Computed values

Q: What does GGA-PBEsol give for Si2CSn (space group Cm)?
A: The density of states within about 0.4 eV of the Fermi level is 0.197 states/eV per atom.

Q: What does r²SCAN give for monoclinic ClKO3 (010) (5.6-Å-thick slab)?
A: The mean distance to the nearest neighbour is 1.717 Å, the distance between the film's outermost nuclei is 5.076 Å and the shortest distance between two atoms is 1.472 Å.

Q: What does GGA-PBEsol give for the V_S^0 defect (next to 1 Cd and 3 Zn) in CdS2Zn (space group R3m) (28-atom supercell, elemental reference states)?
A: The defect formation energy is 3.28 eV.

Q: What does PET-MAD-S 1.6 (machine-learned potential) give for BrCl2Li3 (space group Immm)?
A: The volume is 18.0 Å³ per atom.

Q: What does GGA-PBEsol give for ClHLi2 (space group R-3m)?
A: The volume is 12.7 Å³ per atom.

Task: estimate the r2SCAN+rVV10 result for Cl6CsNi2Rb (space group P-6m2).
Answer: bulk modulus 24 GPa

Task: estimate the GGA-PBEsol result for As2HfMo (space group Imm2).
Answer: lattice constant a 3.342 Å, lattice constant b 3.532 Å and lattice constant c 11.74 Å

Task: estimate the optB88-vdW result for a film with its surfaces parallel to the (10-10) planes of PtTe2 (~14 Å thick, outermost Te replaced by S).
Answer: work function 5.70 eV

Q: What does GGA-PBEsol give for hcp Mg (10-10) (space group P63/mmc) (22.0-Å-thick slab)?
A: The mean distance to the nearest neighbour is 3.130 Å, the distance between the film's outermost nuclei is 19.86 Å and the shortest distance between two atoms is 3.113 Å.

Q: What does PW91 give for Al2Ga3InSb6 (10-10) (space group P31m) (19.7-Å-thick slab) (remark: doubtful: it includes the strain energy of another functional's geometry)?
A: The surface energy is 0.43 J/m².

Task: estimate the GGA-PBEsol result for PtSi2Zr (space group Pmc21).
Answer: density of states within about 0.2 eV of the Fermi level 0.501 states/eV per atom

Task: estimate the PW91 result for CSi7 (space group Amm2).
Answer: density of states within about 0.4 eV of the Fermi level 0.110 states/eV per atom

Task: estimate the r²SCAN result for RuNiPtAl3 (space group C2/m).
Answer: mean distance from Ni to its 14 nearest neighbours 2.740 Å and mean distance from Pt to its 14 nearest neighbours 2.749 Å

Q: What does r²SCAN give for CoRu (11-20) (space group R-3m) (5.2-Å-thick slab) (remark: doubtful: it includes the strain energy of another functional's geometry)?
A: The surface energy is 2.58 J/m².

Q: What does GGA-PBE give for CuAu-ordered AlAs2Ga?
A: The lattice constant a is 4.060 Å and the lattice constant c is 5.728 Å.

Q: What does GGA-PBEsol give for the Li_i^0 defect in Al3InO6 (space group R3) (40-atom supercell, elemental reference states)?
A: The defect formation energy is 1.03 eV.

Task: estimate the GGA-PBE result for NbW2 (space group I4/mmm).
Answer: volume 16.7 Å³ per atom

Task: estimate the GGA-PBE result for Cr3Si-type Nb3Sb.
Answer: density of states within about 0.4 eV of the Fermi level 0.606 states/eV per atom

Task: estimate the MACE-MPA-0 (machine-learned potential) result for Mn2Nb2O7 (space group C2/m) (remark: not the ground state).
Answer: elastic Debye temperature 341.2 K

Q: What does WC give for Co (001) (space group Fm-3m) (5.2-Å-thick slab)?
A: The density of states within about 0.2 eV of the Fermi level is 1.452 states/eV per atom, the spin polarisation near the Fermi level is -79.53 % and the largest spin moment on one atom is 1.794 μB.

Q: What does GGA-PBEsol give for Ge3Ti5 (space group P63/mcm)?
A: The lattice constant a is 7.499 Å and the lattice constant c is 5.150 Å.
Experiment gives it a = 7.537, c = 5.223 Å (Mn5Si3 type, X-ray diffraction).

Task: estimate the GGA-PBE result for the V_Cd^0 defect (site 5 of 5) in Cd5SSe5Zn (space group Pm) (24-atom supercell).
Answer: mean outward shift of the defect site's first shell of neighbours -0.109 Å and largest shift of a host atom 0.174 Å

Q: What does GGA-PBE give for Ba2BiPZn (space group Ima2)?
A: The density is 5.712 g/cm³, the mean distance to the nearest neighbour is 2.927 Å, the lattice constant a is 6.848 Å, the lattice constant b is 7.097 Å, the lattice constant c is 13.88 Å and the mean distance from P to its 2 nearest neighbours is 2.504 Å.

Q: What does DFT-LDA give for AsGaIn2Sb2 (010) (space group Imm2) (19.9-Å-thick slab) (remark: doubtful: the k-points may have missed a band edge, or a crossing of bands)?
A: The electron affinity is 4.64 eV.

Q: What does HSE give for the (001) surface of CaC2 (space group I4/mmm) (9.5 Å film)?
A: The ionization potential is 7.01 eV.

Q: What does r²SCAN give for the (110) surface of zinc-blende CdSe (space group F-43m) (12.9 Å film)?
A: The calculated smallest direct gap is 1.607 eV.
Experiment gives bulk CdSe (zincblende, F-43m) a band gap of 1.7 eV (300 K).

Q: What does GGA-PBE give for MoW (010) (space group Cmmm) (6.7-Å-thick slab)?
A: The work function is 4.78 eV.

Task: estimate the rVV10 result for a two-dimensional (2D) nanosheet of molysite (Cl3Fe) (layer number N = 1) (remark: not the ground state).
Answer: mean distance to the nearest neighbour 2.413 Å, height between the outermost atoms 2.777 Å and lattice constant a 6.125 Å

Task: estimate the r2SCAN+rVV10 result for the V_Al^0 defect (site 3 of 5) in Al5AsP4 (space group R3m) (70-atom supercell).
Answer: net spin moment of the cell 3 μB and largest spin moment on one atom 0.293 μB

Q: What does PET-OMat-S (machine-learned potential) give for Mo2Nb2S5Se (space group Pm)?
A: The shear modulus (Hill average) is 52.24 GPa, the Young's modulus (Hill average) is 128.8 GPa, the highest zone-centre vibration of the computed cell is 417.2 cm⁻¹, the energy of mixing from NbMoSe3 and NbMoS3 in the P21/m structure is 6.697 meV/atom, the Poisson's ratio (Hill average) is 0.232 and the longitudinal speed of sound in a polycrystal is 5.105 km/s.

Q: What does GGA-PBE give for the (010) surface of IrNiSi2 (space group Pmn21) (10.5 Å film)?
A: The surface energy is 2.39 J/m².

Task: estimate the LDA (VWN) result for CdCl2 (space group R-3m).
Answer: calculated smallest direct gap 3.385 eV
Measurements on it find a band gap of 6.4 eV (single crystal, near-normal-incidence reflectance).